DFT results

GGA-PBEsol gives hexagonal GaSH in P-6m2 a volume per atom of 11.8 A^3/atom.

r²SCAN+rVV10 gives tetragonal La3AuGa2 in P4/mmm (-0.75% (001) biaxial strain) a volume per atom of 26.3 A^3/atom.

r²SCAN+D4+SOC gives monoclinic Hg3BiClI2 in Pm a volume per atom of 36.7 A^3/atom.

GGA-PBEsol gives tetragonal Al3InTe4 in I-42m a volume per atom of 27.1 A^3/atom.

r²SCAN+SOC gives cubic Ba2AuBi in Fm-3m a volume per atom of 36.2 A^3/atom.

HSEsol+SOC predicts that rhombohedral BaLaTe2 in R-3m has a volume per atom of 36.6 A^3/atom.

HSE06 hybrid DFT gives tetragonal KSrBi in P4/nmm a volume per atom of 46.3 A^3/atom.

optPBE-vdW gives cubic Pt3Al in Fm-3m a volume per atom of 15.7 A^3/atom.

r2SCAN meta-GGA predicts that AlBP2 in P3m1 has a volume per atom of 16.0 A^3/atom.

rVV10 predicts that trigonal ZrHfS3Te in P3m1 has a volume per atom of 25.2 A^3/atom.

PET-OMAD-S (machine-learned potential) predicts that Ba2GeSe4 in Ama2 has a volume per atom of 31.4 A^3/atom. Measurements on Ba2GeSe4 (P21/m) find a volume of 30.72 Å³/atom (diffraction).

DFT-LDA gives cubic NbIrTiAl in F-43m (remark: not the ground state; doubtful) a volume per atom of 15.0 A^3/atom.

PET-OMat-S (machine-learned potential) gives Hf2PbGeO8 in Cmm2 a volume per atom of 12.4 A^3/atom.

rigid-ion Morse (force field) gives orthorhombic Zn2SnO4 in Pbam a volume per atom of 11.4 A^3/atom.

PET-OMat-S (machine-learned potential) predicts that MgSbAs in Pna21 has a volume per atom of 31.6 A^3/atom.

HSE06+D3(BJ) predicts that monoclinic SrBi2O4 in C2/m (+1% strain applied along the [001] axis) has a volume per atom of 17.3 A^3/atom.

PET-MAD-S 1.6 (machine-learned potential) gives monoclinic K6PbGeSe6 in Cm a volume per atom of 33.7 A^3/atom.

SOGGA gives orthorhombic Ti2Mo in Fmmm a volume per atom of 15.9 A^3/atom.

GGA-PBEsol predicts that cubic Zr3FeO in Pm-3m (remark: not the ground state) has a volume per atom of 16.5 A^3/atom.

WC predicts that hexagonal CrAs2 in P-6m2 has a volume per atom of 16.9 A^3/atom.

r²SCAN+rVV10 gives rhombohedral AlZrCN in R3m a volume per atom of 10.9 A^3/atom.

SCAN+rVV10 gives trigonal SbAuNiSn in P3m1 a volume per atom of 19.3 A^3/atom.

mBEEF gives LiSn2I5 in C2 (-1% uniaxial strain along [100]) a volume per atom of 41.8 A^3/atom.

r²SCAN+SOC gives YTaAs in I4/mmm (+0.75% biaxial strain in the (001) plane) a volume per atom of 20.6 A^3/atom.